zirconium pyrophosphate (R-3) | vdW-DF3-opt2 | atomic volume: 15.7 Å3/atom [measured: ZrP2O7 (Pbca): volume = 14.01 Å³/atom (diffraction)]